Calculated properties

r²SCAN+rVV10 run on Li5Tl3Br12 in P-1 finished: cell volume per atom = 26.4 Å^3/atom
r²SCAN run on MnSO4 (manganese(II) sulfate) in Imma finished: max. atomic moment = 4.25 μB, saturation magnetisation μ_0M_s = 0.00 T, E(lowest non-FM order) − E(FM) = -14.3 meV per magnetic atom; vs experimental value: MnSO4 (Cmcm): ordered moment 4.8 μB (for Mn, 4.2 K, neutron powder diffraction)
r²SCAN run on GdLa3O6 in P-3m1 finished: net spin moment = 0.00 μB/atom
PBE run on NbTaC2 in R-3m finished: bulk modulus K = 313 GPa
r²SCAN+rVV10 run on LuLiP2Se6 in P-31c finished: net spin moment = 0.00 μB/atom
r²SCAN run on InPt2Ca in Pmma finished: ρ_calc = 10.70 g/cc, cohesive energy = 4.76 eV/atom, electronic DOS g(EF) = 0.44 per eV per atom
r²SCAN run on Fe4N3 in R-3m finished: max. atomic moment = 2.97 μB, saturation magnetisation μ_0M_s = 0.00 T, Fermi-level spin polarization magnitude = 0.0 %, E(lowest non-FM order) − E(FM) = -314 meV per magnetic atom
r²SCAN+U run on VNiLa2O6 in P-1 finished: cell volume per atom = 11.9 Å^3/atom
r²SCAN run on FeMg2EuH8 in P-3m1 finished: ρ_calc = 4.01 g/cc, formation energy ΔEcp relative to the most competing phases = -8 meV atom⁻¹, cohesive energy = 2.84 eV/atom
r²SCAN run on LaO(OH) (lanthanum oxyhydroxide) in P21/m finished: formation energy from the elements = -2.78 eV/atom
PBE run on chalcopyrite silver indium sulfide finished: cell volume per atom = 25.2 Å^3/atom; vs experimental value: volume 24.16 Å³/atom (diffraction)
r²SCAN+U run on Fe4AlCr3O12 in R32 finished: cell volume per atom = 9.8 Å^3/atom
r²SCAN run on Pd3GdB in Pm-3m finished: formation energy from the elements = -0.58 eV/atom
rev-vdW-DF2 run on RbI (rubidium iodide) in I4/mcm finished: ρ_calc = 2.54 g/cc; vs experimental value: RbI (cubic, Fm-3m): density 3.55 g/cm³ (298 K)
r²SCAN run on ZnLu2BaO5 in Imm2 finished: ρ_calc = 8.68 g/cc, formation energy ΔEcp relative to the most competing phases = 39 meV atom⁻¹, cohesive energy = 6.04 eV/atom
r²SCAN+rVV10 run on RbOH (rubidium hydroxide) in P4mm finished: formation energy from the elements = -1.41 eV/atom; vs experimental value: RbOH (P21/m): formation enthalpy -418.2 kJ/mol (298.15 K)